First-principles data

## Al3 Co2 Ni1 (space group P-3m1)
WC results
net magnetization: 0.2 μB/atom

## Al1 Co1 Cu1 Ti1 (space group Pmmm)
MACE-MPA-0 (machine-learned potential) results
bulk modulus B_0: 149 GPa

## Ca1 O6 Sc2 Sn1 (space group R-3)
DFT-PBE results
mass density: 4.225 g/cm^3
⟨d_NN⟩: 2.089 Å
cell length a: 5.600 Å
cell parameter along the c axis: 14.96 Å
average distance from the Sc site to its 3 nearest neighbors: 2.053 Å

## C5 Si4 Ti1 (space group R3m)
DFT-PBEsol results
cell length a: 3.113 Å
cell parameter along the c axis: 38.72 Å
mass density: 3.376 g/cm^3
⟨d_NN⟩: 1.901 Å
distance from carbon to the closest atom in its first coordination shell: 1.881 Å
longest C bond length in the first coordination shell: 2.058 Å

## Al1 Ga1 N1 Sb1 (space group Pc)
DFT-PBE results
cell length a: 6.573 Å
b-axis length: 7.901 Å
cell parameter along the c axis: 5.751 Å
mass density: 5.170 g/cm^3
⟨d_NN⟩: 2.119 Å
angle between the a and c axes of the conventional cell: 90.81 °

## N2 Nb1 V1 (space group P6_3/mmc)
PET-OMat-S (machine-learned potential) results
Hill-averaged shear modulus G_H: 227.3 GPa
modulus of elasticity (Hill average): 551.2 GPa
C11: 585.6 GPa
C12: 159.8 GPa
C13: 161.3 GPa
C33: 754.6 GPa

## Hf2 O8 Si1 Sn1 (space group I-4m2), +3% biaxial strain parallel to (001)
DFT-PBE results
energy difference ΔE with respect to the unstrained lattice: 20.12 meV per atom
avg. in-plane stress (+ = tension): 8.513 GPa

## Se1 Te1 W1 (space group P6_3mc), -2.25% biaxial strain parallel to (0001)
r2SCAN+D3(BJ)-ATM results
calculated direct gap E_g,dir: 1.641 eV

## MnFeCoNi (space group P4mm)
DFT-PBE results
DOS within ~0.2 eV of E_F: 1.025 states/eV per atom
mean carrier speed at the Fermi energy: 2.641 10⁵ m/s
electron spin polarization in an energy window around E_F: 21.20 %
maximum local spin moment: 2.339 μ_B

## Ni1 Si1 V1 (space group F-43m)
DFT-PBE results
lowest q = 0 optical phonon frequency ν_opt (minus sign if imaginary): 268.4 1/cm

## Na1 Sb1 (space group P6_3/mmc), starting prototype: NiAs
PBEsol+D3(BJ) results
remark: doubtful
mean carrier speed at the Fermi energy: 3.347 10⁵ m/s

## Ir (iridium), at 5 gigapascals
DFT-PBEsol results
cell volume per atom: 14 Å³/atom
experimental value: Ir (Fm-3m) at ambient pressure: volume 14.15 Å³/atom (diffraction)

## Al1 Bi2 O6 Sc1 (space group P4/mmm), at 16 gigapascals
DFT (r2SCAN) results
cell volume per atom: 11 Å³/atom

## Co2 W1 (space group Fd-3m)
PET-OMat-S (machine-learned potential) results
bulk modulus B_0: 232 GPa

## Cd1 Mg1 O3 Zn1 (space group P3m1)
HSE06@PBE results
calculated direct gap E_g,dir: 2.724 eV

## Ge1 O1 Ru2 (space group P-6m2)
DFT-PBE results
remark: doubtful: it includes the strain energy of another functional's geometry
formation energy from the elements: 0.1 eV atom⁻¹